1. Sn3N4 (I-43d): GGA-PBE mean electron mass 0.23 electron masses
2. zinc-blende GaP (F-43m), +1% biaxial strain in the (110) plane: GW (G₀W₀@PBE) calculated band gap 2.0 eV [lab value: unstrained GaP (F-43m): band gap 2.26 eV (300 K)]
3. CoRuSi4 (R-3m): LAK density of states within about 0.2 eV of the Fermi level 0.303 states/eV per atom
4. BiNaO2 (R-3m): GGA-PBE hole mass (harmonic mean over directions) 2.475 m_e
5. CdO2Sn (P4/nmm), P = 6 GPa: r²SCAN change in volume -8.300 %
6. ordered Sc0.25Ga0.25Al0.5N (Cm), P = 7.5 GPa: GGA-PBE volume 11 Å³ per atom
7. Ag2C4N4S4Zn (C2/c), uniaxial [100] strain of -1.5%: PET-OMat-S (machine-learned potential) volume 22 Å³ per atom [lab value: unstrained Ag2C4N4S4Zn (C2/c): volume 19.50 Å³/atom (178 K, diffraction)]
8. Cu3Sn (Pmmn), -0.8% (001) biaxial strain: GGA-PBE density of states within about 0.2 eV of the Fermi level 0.282 states/eV per atom, energy relative to the unstrained cell 0.771 meV/atom, mean in-plane stress, positive in tension -1.031 GPa
9. ordered Sn3P0.5As1.5 (R-3m): GGA-PBEsol (remark: doubtful) density of states within about 0.2 eV of the Fermi level 0.278 states/eV per atom
10. NbO8V3 (P2/m), [100]–[010] shear strain: +1.2%: MACE-MPA-0 (machine-learned potential) energy relative to the unstrained cell 0.391 meV/atom, shear stress 0.949 GPa
11. Ti3SiO8 (Cmmm): HSE calculated smallest direct gap 3.157 eV
12. CaSb2O6 (calcium metaantimonate) (P-31m), in the unit cell of PbSb2O6: GGA-PBEsol calculated band gap 2.4 eV [lab value: unstrained CaSb2O6 (layered structure, P-31m): band gap 3.6 eV]
13. Mg3S5SeZn3 (P3m1), uniaxially strained by -2.25% along [11-20], zero transverse strain: GGA-PBE mean electron mass 0.20 electron masses
14. LaSSbZn (P4/nmm): r2SCAN+rVV10 volume 25 Å³ per atom
15. MoReS4, 2D sheet, +1% uniaxial strain along the shortest lattice vector: MACE-MPA-0 (machine-learned potential) lowest optical phonon at the zone centre (negative if imaginary) 123.5 cm⁻¹
16. FeMnNi6 (Cmmm), +3% biaxial strain in (001), no Poisson relaxation: GGA-PBEsol density of states within about 0.4 eV of the Fermi level 0.853 states/eV per atom, spin polarisation near the Fermi level -27.08 %, largest spin moment on one atom 3.267 μB, energy relative to the unstrained cell 25.84 meV/atom, mean in-plane stress, positive in tension 11.98 GPa